Fe2Ba2O5 [#123] | AM05+SOC (remark: not the ground state) | net magnetic moment 0.90 μB per atom
Ir4Fe5 [#139], under +1.2% shear between [110] and [001] | HSE06 (remark: not the ground state) | net magnetic moment 1.78 μB per atom
Na3Eu3Sb2Bi [#189] | revM06 | net magnetic moment 2.33 μB per atom
MoTiVS6 [#156], lattice fixed to that of WTiMoS6 | rVV10 | net magnetic moment 0.10 μB per atom
ZnAg2FeO4 [#10], moments aligned ↑↑↓ | r²SCAN | net magnetic moment 0.15 μB per atom
IrMoTaMn [#129] | r²SCAN (remark: doubtful) | net magnetic moment 0.77 μB per atom
stannite SnMnCu2S4 [#121], [001] axis strained uniaxially by -1% | PBEsol | net magnetic moment 0.60 μB per atom [observed: unstrained SnMnCu2S4 (I-42m): saturation moment per atom 0.5875 μB (in a saturating field, 1.4 K, vibrating-sample magnetometry)]
VScO3 [#62], [010] axis strained uniaxially by +0.5% | Hartree-Fock | net magnetic moment 0.40 μB per atom